Simulation summary

Compound	Symmetry	System	expt.	Functional	Remark	Result
In7GaAsSb7	R3m	-2.4% uniaxial strain along [0001]	-	DFT-PBE	-	E_strained − E_unstrained 3.977 meV per atom; tension-positive uniaxial stress -1.508 GPa
delta-TaN	No. 225	-	TaN (P6/mmm): volume = 11.31 Å³/atom (diffraction)	DFT (r2SCAN)	-	cell volume per atom 10.7 Å³ per atom
L12 MgAg3	Pm-3m	-	-	EAM (force field)	-	longitudinal sound speed in the polycrystalline material 3.763 km/s; transverse acoustic velocity v_T in polycrystalline form 1.629 km/s; θ_D from the mean sound velocity 208.4 K
GeAsSe	-	sheet	-	DFT-PBEsol	-	electron affinity (EA) 3.95 eV
orthorhombic CoPt3Ni2Cu6	No. 25	+2.4% biaxial strain in the (100) plane	-	DFT-PBE	-	net magnetic moment μ 0.16 Bohr magnetons per atom
MgGeTi2O6	R3	+1.5% biaxial strain in the (11-20) plane	-	DFT-PBEsol	-	E_strained − E_unstrained 2.575 meV per atom; average in-plane stress (σ_xx + σ_yy)/2 (tensile > 0) 2.718 GPa
hexagonal Al2NI	No. 187	-	-	hybrid DFT (HSE06)	-	calculated band gap 0.00 eV
monoclinic GaY2BN4	No. 6	-	-	HSE06@PBE	-	calculated lowest direct band-gap energy E_dir 3.053 eV
monoclinic GaAlNP	No. 8	-1% biaxial strain in the (010) plane	-	DFT-PBEsol	-	maximum distance from Ga to its first-shell neighbors 2.253 angstrom; strain along the (010) plane normal 0.652 %
rhombohedral Si5Ge3Sn2	No. 160	-0.75% biaxial strain in the (0001) plane	-	DFT-PBE	-	density of electronic states g(E) within roughly 0.2 eV on either side of the Fermi level 0.090 states/eV per atom; E_strained − E_unstrained 1.368 meV per atom; average in-plane stress (σ_xx + σ_yy)/2 (tensile > 0) -1.075 GPa
trigonal PbHgSSe	No. 156	at 2 GPa	-	HSE06@PBE	doubtful: the step to a band edge, which was taken from another method's bands, may not hold here	calculated band gap 0.90 eV
trigonal InVNAs	No. 156	-	-	PET-OMat-S (machine-learned potential)	-	ΔE_f -0.20 eV atom⁻¹